Calculated properties

formula	space group	case	expt.	method	atomic volume [Å³ per atom]
CaMnAsH	P4/nmm	-	-	GGA-PBEsol	14.6
AlIn3Ga4P6Sb2	Pm	-	-	GGA-PBEsol	24.1
SiO₂	I4₁/amd	-	SiO2 (P3221): volume 13.03 Å³/atom (diffraction)	DFT-LDA	8.4
Co5Al6	Immm	+1.6% uniaxial strain along [100]	-	r²SCAN	12.3